HSEsol run on KZnBi in No. 129 finished: calculated bandgap energy = 0.0 eV
AM05 run on alpha-quartz SiO2 in P3221, +2% uniaxial strain along [0001] finished: strain energy per atom = 1.623 meV per atom, axial stress under uniaxial loading (tensile positive) = 2.099 GPa
rVV10 run on Ga4TeSeS2 in No. 156 finished: bulk modulus B = 32 GPa
PBE run on Ni5Ga3Sn2 in Cmcm finished: total magnetic moment per atom = 0.0 μB per atom
AM05 run on Li3Cu2SbO6 in No. 12 (remark: doubtful) finished: N(E) within ~0.4 eV of E_F = 0.474 states/eV per atom
PET-OMAD-S (machine-learned potential) run on HfSnSi2O8 in No. 3, biaxial ε_∥ = +1%, (010) plane finished: strain energy per atom = 1.704 meV per atom, average in-plane stress (tensile positive) = 2.472 GPa
PBEsol run on TiPtSiGe in No. 26, biaxial ε_∥ = +3%, (001) plane (remark: doubtful: it relaxed to a cell whose proportions differ from the given one's by over 8%) finished: volume per atom = 16 A^3/atom
PBE run on TiSb in No. 194, wurtzite starting geometry finished: N(E) within ~0.2 eV of E_F = 1.400 states/eV per atom, Fermi velocity averaged over the Fermi surface = 2.092 10⁵ m/s, energy relative to the P63/mmc phase = 363.6 meV per atom
SevenNet-l3i5 (machine-learned potential) run on Sc6AlN7 in No. 12 finished: lowest q = 0 optical phonon frequency ν_opt (minus sign if imaginary) = -133.6 1/cm
r2SCAN+D3(BJ) run on In4Se3S in No. 160, external pressure of 4 GPa finished: hole effective mass (harmonic mean over directions) = 0.227 mₑ
PBE run on SrSi2-type BaSi2 finished: density = 4.149 g/cc, average nearest-neighbor distance = 2.777 Å, lattice parameter along the a axis = 6.766 Å, minimum Ba–neighbor distance d_min = 3.408 Å [lab value: a = 6.715 Å (SrSi2 type); BaSi2 (orthorhombic BaSi2 type, Pnma): density 3.54 g/cm³]
PET-OMat-S (machine-learned potential) run on HfZrO4 in P21/m finished: volume per atom = 12 A^3/atom
PW91 run on Be12Hf in No. 139 finished: N(E) within ~0.4 eV of E_F = 0.193 states/eV per atom
r2SCAN run on beta-PdCu finished: Fermi velocity averaged over the Fermi surface = 4.331 10⁵ m/s, Voigt–Reuss–Hill shear modulus = 49.64 GPa, isotropic Young's modulus in the Voigt–Reuss–Hill (VRH) scheme = 135.9 GPa, elastic tensor component C11 = 195.7 GPa, elastic tensor component C12 = 162.1 GPa, elastic tensor component C44 = 98.55 GPa
r2SCAN run on CsAg4Se3 in No. 123 finished: D(E_F) = 0.381 states/eV per atom
revPBE run on ZrTa2TiSi4 in No. 47, external pressure of 4.5 GPa finished: N(E) within ~0.2 eV of E_F = 0.468 states/eV per atom
LDA run on Ga2AlPSb2 in No. 44, lattice parameters set to Ga2AlAsSb2 values finished: calculated bandgap energy = 0.2 eV
PET-OMat-S (machine-learned potential) run on CrBO3 in No. 167 finished: volume per atom = 9 A^3/atom [lab value: volume 8.59 Å³/atom (diffraction)]
PBEsol run on Ba2OsGaO6 in No. 225 (remark: not the ground state; without LO-TO splitting) finished: maximum zone-center phonon frequency (no LO-TO splitting) = 765 1/cm
GW (G0W0@PBE) run on WMoSe4 in No. 187, (0001)-plane biaxial strain: +4.5%, cell clamped out of plane (remark: doubtful: the result may have an error that comes from the set-up or the analysis) finished: calculated bandgap energy = 0.6 eV [lab value: Mo0.5W0.5Se2 (monolayer, P63/mmc): optical gap 1.65 eV (monolayer, 12 K, photoluminescence)]
PBE run on Sn3SiC4 in No. 215, biaxial ε_∥ = +1%, (001) plane (remark: doubtful: the k-points may have missed a band edge, or a crossing of bands) finished: average electron effective mass = 0.40 mₑ
PBE+U run on BaB2CrO6 in R-3 finished: volume per atom = 12 A^3/atom
PBE run on Pb2ZrTiO6 in No. 99 finished: transverse sound velocity v_t of the polycrystalline aggregate = 2.114 km/s, θ_D^el = 289.2 K
PET-OMat-S (machine-learned potential) run on TiTaSi2 in No. 25 finished: Voigt–Reuss–Hill shear modulus = 47.56 GPa, isotropic Young's modulus in the Voigt–Reuss–Hill (VRH) scheme = 126.4 GPa, Poisson's ratio (Voigt–Reuss–Hill average) = 0.329, longitudinal sound velocity v_l (polycrystalline) = 4.934 km/s, transverse sound velocity v_t of the polycrystalline aggregate = 2.490 km/s, θ_D^el = 333.9 K
PW91 run on Sc2V in P-6m2 finished: total magnetic moment per atom = 0.3 μB per atom
PBEsol run on CoCu in No. 187 finished: formation enthalpy = 0.2 eV atom⁻¹
r2SCAN run on Zr2HfTiO8 in No. 71 finished: calculated E_g^dir = 3.047 eV
PBEsol run on TiMoH in No. 38, biaxial ε_∥ = -0.8%, (001) plane finished: lattice parameter along the a axis = 4.099 Å, unit-cell parameter b = 3.356 Å, c-axis length = 4.905 Å, density = 7.130 g/cc, average nearest-neighbor distance = 1.907 Å, minimum first-shell coordination distance d_min of H = 1.791 Å
MACE-MPA-0 (machine-learned potential) run on wurtzite AlSb, external pressure of 0.5 GPa finished: volume per atom = 30 A^3/atom [lab value: AlSb (F-43m) at ambient pressure: volume 28.86 Å³/atom (diffraction)]
r2SCAN run on AgC12 in No. 191 finished: N(E) within ~0.4 eV of E_F = 0.077 states/eV per atom
PBE run on Sr2SnTiO6 in No. 99, lattice parameters set to Ba2SnTiO6 values finished: average nearest-neighbor distance = 2.119 Å, average Sr-site bond length (12 nearest neighbors) = 2.932 Å
PBEsol run on AlVO4 in No. 119, biaxial ε_∥ = -0.5%, (100) plane finished: calculated bandgap energy = 0.5 eV